DFT results

formula, symmetry, case, functional, remark, result, expt.
Ga4NPAs2, Amm2, -, r²SCAN, -, unit-cell edge length a 3.775 Å; b lattice parameter 7.548 Å; cell length c 10.66 Å, -
tetragonal Cu3FeS4, I-42m, -, r²SCAN, -, unit-cell edge length a 5.218 Å; cell length c 10.35 Å, "a = 5.26, c = 10.46 Å (powder X-ray diffraction)"
monoclinic BLiO3Sr, P2_1/c, "K_Sr defect, substitution level 1/4", r²SCAN, -, unit-cell edge length a 6.489 Å; b lattice parameter 6.782 Å; cell length c 7.645 Å; mean dopant–neighbour distance over the 7 closest atoms 2.741 Å; ΔV_atom/V_atom 1.845 %, -
cubic CuF6Sb, Fm-3m, "Sn_Sb defect, substitution level 1/4", r²SCAN, -, unit-cell edge length a 8.043 Å; mean dopant–neighbour distance over the 6 closest atoms 1.991 Å; ΔV_atom/V_atom -0.862 %, -
tetragonal BNbV, I4/mmm, -, r²SCAN, -, unit-cell edge length a 3.319 Å; cell length c 13.12 Å, -
rhombohedral Al6C3N2, R-3m, "Te_N defect, substitution level 1/8", r²SCAN, -, unit-cell edge length a 3.314 Å; cell length c 40.93 Å; ΔV_atom/V_atom 5.333 %, -
tetragonal CoO2Rb5Te, P4/mmm, "Ca_Rb defect (10-fold site), substitution level 1/20", r²SCAN, -, unit-cell edge length a 5.724 Å; cell length c 8.939 Å; mean dopant–neighbour distance over the 2 closest atoms 2.242 Å; ΔV_atom/V_atom -1.135 %, -
Ba3AsClBr2, P4/mmm, -, HSE06, -, unit-cell edge length a 6.530 Å; cell length c 6.635 Å; ρ 4.004 g cm⁻³; average nearest-neighbor distance 3.265 Å; mean interatomic distance between arsenic and its 6 nearest neighbouring atoms 3.283 Å, -
Mg3SnSe4, I-42m, -, r²SCAN, -, unit-cell edge length a 6.176 Å; cell length c 12.15 Å, -
wurtzite-stannite Cu2ZnGeS4, Pmn21, "Si substituting for Ge, 1 in 4", r²SCAN, -, unit-cell edge length a 7.389 Å; b lattice parameter 6.464 Å; cell length c 6.157 Å; mean dopant–neighbour distance over the 4 closest atoms 2.154 Å; ΔV_atom/V_atom -0.814 %, -
rhombohedral FeLa2LiO6, R-3, -, r²SCAN, not the ground state, unit-cell edge length a 5.447 Å; cell length c 13.09 Å, -
Au2Mg4Pd, -, "(0001) film, around 15 Å in thickness, indices relative to the ordered structure's axes", PBEsol, -, unit-cell edge length a 4.515 Å; average nearest-neighbor distance 2.743 Å; vertical distance between the top and bottom atoms 12.75 Å, -
hexagonal Ba2Cu6P3, P-62m, -, r²SCAN, -, unit-cell edge length a 7.849 Å; cell length c 4.125 Å; ρ 5.649 g cm⁻³; average nearest-neighbor distance 2.481 Å; minimum interatomic distance 2.268 Å, -
tetragonal Rh3W, I4/mmm, -, r²SCAN, -, unit-cell edge length a 3.835 Å; cell length c 15.33 Å; ρ 14.51 g cm⁻³; average nearest-neighbor distance 2.671 Å; minimum interatomic distance 2.670 Å, -
tetragonal BiLa2O2, I4/mmm, "vanadium-on-La substitution, substitution level 1/10", r²SCAN, -, unit-cell edge length a 4.021 Å; cell length c 14.21 Å; mean dopant–neighbour distance over the 4 closest atoms 1.974 Å; ΔV_atom/V_atom -2.886 %, -
monoclinic CuScSe2, P2/m, -, PBEsol, -, unit-cell edge length a 6.233 Å; b lattice parameter 3.863 Å; cell length c 6.648 Å; cell angle beta (conventional cell) 90.93 degrees, -